1. MnZnSn2O6 [R3]: PET-OMat-S (machine-learned potential) lowest ω_opt(Γ) (< 0 if imaginary) 104.6 1/cm
2. Mn6Hg2CN [P4/mmm]: HSE06 calculated electronic band gap 0.0 eV
3. A-site-ordered perovskite BaLaCo2O6 [P4/mmm], +1.5% shear strain between [001] and [110]: PBE (remark: doubtful) magnetization M 0.4 Bohr magnetons per atom [measured: unstrained Ba0.5La0.5CoO3 (P4/mmm): saturation moment per atom 0.4 μB (5 K, SQUID magnetometry)]
4. TiInN2 [C2/m]: PBE average DOS within approximately ±0.2 eV of the Fermi level 0.419 states/eV per atom
5. RbFeTe2 [C2/c], biaxially strained by -1.5% in the (100) plane: PET-OMat-S (machine-learned potential) mean atomic volume 35 A^3/atom
6. Sc4GaB2N7 [Cm]: PET-OMat-S (machine-learned potential) ΔEf -1.1 eV atom⁻¹
7. PdAu [R-3m], biaxially strained by +2.4% in the (0001) plane: PBEsol εzz (z normal to the (0001) plane) -2.320 %
8. Na5InSe2S2 [P21]: HSE06@PBE calculated electronic band gap 2.6 eV
9. fcc elemental rhodium: PW91+SOC calculated electronic band gap 0.0 eV [measured: band gap 0 eV (a metal, no gap)]
10. Sc3InAl2N6 [P3m1]: PET-OMAD-S (machine-learned potential) (remark: without LO-TO splitting) highest phonon wavenumber at q = 0 (without LO–TO splitting) 685 1/cm
11. B5P3Sb2 [R3m]: r2SCAN D_calc 4.574 g cm⁻³, average nearest-neighbour interatomic distance 2.007 Å, a-axis length 3.418 Å, cell length c 42.05 Å, ⟨d⟩ from the Sb site to its 4 NNs 2.196 Å
12. HgIn2S4 (mercury thioindate) [I-4]: AM05 hole effective mass (harmonic mean over directions) 0.384 m_0
13. Ni3AuAg2 [P-3m1]: PBE (remark: doubtful) average DOS within approximately ±0.2 eV of the Fermi level 1.212 states/eV per atom, DOS spin polarization near EF -52.45 %
14. YSc2In2N5 [R3m], biaxially strained by -1.5% in the (0001) plane: PBE hole effective mass (harmonic mean over directions) 0.423 m_0, strain energy Es 7.520 meV atom⁻¹, mean in-plane stress σ∥ (positive = tensile) -6.316 GPa
15. MgY2Ge2 [P4/mbm]: rSCAN (remark: doubtful: it includes the strain energy of another functional's geometry) ΔEf -0.9 eV atom⁻¹
16. FeCo2Pt [Pmm2], +1.6% uniaxial strain along [010]: LDA (VWN) magnetization M 1.5 Bohr magnetons per atom
17. HfPtS2Te2, freestanding sheet, uniaxial ΔL/L0 = +1% along the in-plane direction orthogonal to a shortest lattice vector: r2SCAN (remark: doubtful) work function 4.5 eV
18. Mg2GeO4 (magnesium orthogermanate) [Fd-3m], biaxially strained by +1% in the (110) plane: PBEsol calculated electronic band gap 3.1 eV [measured: Mg2GeO4 (spinel, Fd-3m): optical gap 5.1 eV (film, spectroscopic ellipsometry)]
19. ScBi2GaO6 [R-3]: PBEsol ΔEf -2.0 eV atom⁻¹
20. beta-trisilicon tetranitride, initialized in the P63 phase: HSE06@PBE calculated electronic band gap 5.8 eV [measured: Si3N4 (amorphous): band gap 5.0 eV (stoichiometric)]
21. TlBe2BO3F2 [R32]: PET-MAD-S 1.6 (machine-learned potential) mean atomic volume 12 A^3/atom [measured: volume 12.60 Å³/atom (293 K, diffraction)]
22. matlockite-type bismuth(III) oxychloride, -2% strain applied along the [001] axis: PBE+D3(BJ) strain energy Es 1.241 meV atom⁻¹, stress along the uniaxial loading direction (positive for tension) -0.921 GPa
23. Ta4NbC5 [R-3m]: LDA ΔEf -0.7 eV atom⁻¹
24. KBiSn2O6 [Amm2], uniaxially strained by +2% along [010], zero transverse strain: LDA hole effective mass (harmonic mean over directions) 1.661 m_0